DFT results

| Crystal | Space group | Method | Remark | Result | experiment |
|---|---|---|---|---|---|
| ZnInAsSe | R3m, rhombohedral | r2SCAN+rVV10 | - | occupied As 4s band center relative to the valence band maximum -10.55 eV; As 4p orbital occupancy per atom 4.0; occupied As 4p band center relative to the valence band maximum -2.45 eV; Se 4p orbital occupancy per atom 5.0; occupied Se 4p band center relative to the valence band maximum -3.18 eV | - |
| Ba2In5Ge3 | P-4m2, tetragonal | r2SCAN | - | theoretical bandgap 0.00 eV | - |
| YPt9Sn2 | P4/mmm, tetragonal | r2SCAN | - | C11 272 GPa; C12 174 GPa; C13 176 GPa; C33 275 GPa; C44 83.1 GPa; C66 81.9 GPa | - |
| Nb3InB2 | P63/mmc | r2SCAN | - | C_abs/V of a small sphere in water (400–700 nm) 11 μm²/μm³; C_abs/V of a small sphere in water (700–1350 nm) 4.5 μm²/μm³ | - |
| HfZrSi | P-62m, hexagonal | r2SCAN | metallic, and in good metals electrons carry most of the heat | Pugh's ratio B/G 1.58; speed of sound (longitudinal) 5.48 km/s; sound velocity vT (shear mode) 3.21 km/s; mean sound speed 3.56 km/s; Debye characteristic temperature 395 K; minimum lattice thermal conductivity κ_min 0.92 W/m·K | - |
| K6SrO4 | P6_3mc, hexagonal | r2SCAN | - | enthalpy of formation -1.47 eV/atom | - |
| Mg2Pd2Sn | Immm | r2SCAN | - | real part of the dielectric function at 633 nm -3.6; imaginary part of the dielectric function at 633 nm 9.7 | - |
| CsGdMnTe3 | Cmcm | r2SCAN+rVV10 | - | Cs 5p orbital occupancy per atom 6.0; occupied Cs 5p band center relative to the valence band maximum -8.26 eV; Gd 5d orbital occupancy per atom 1.9; Gd 4f orbital occupancy per atom 7.1; occupied Gd 4f band center relative to the valence band maximum -4.99 eV; Mn 3d orbital occupancy per atom 5.4 | - |
| CdCrO4 | Cmcm | r2SCAN | - | C44 25.1 GPa; C55 36.0 GPa; C66 21.4 GPa | - |
| TlInS2 | R-3m | r2SCAN shifted to the HSE06 gap | - | real part of the refractive index at 589 nm with the electric field perpendicular to c 3.14; real part of the refractive index for E ∥ c at 589 nm 3.76 | TlInS2 (C2/c): refractive index = 2.7 (at 700 nm, in the basal plane, 300 K, reflection and transmission), refractive index = 2.56 (in the basal plane, 300 K, Wemple-DiDomenico fit to the index from reflection and transmission) |
| PbPa2NpO8 | I-4m2 | HSE06 | - | theoretical minimum vertical gap between the valence and conduction bands 2.11 eV | - |
| Cs6TiS4 | P63mc | HSE06 | - | largest sphere-integrated Ti moment magnitude 0.79 μB | - |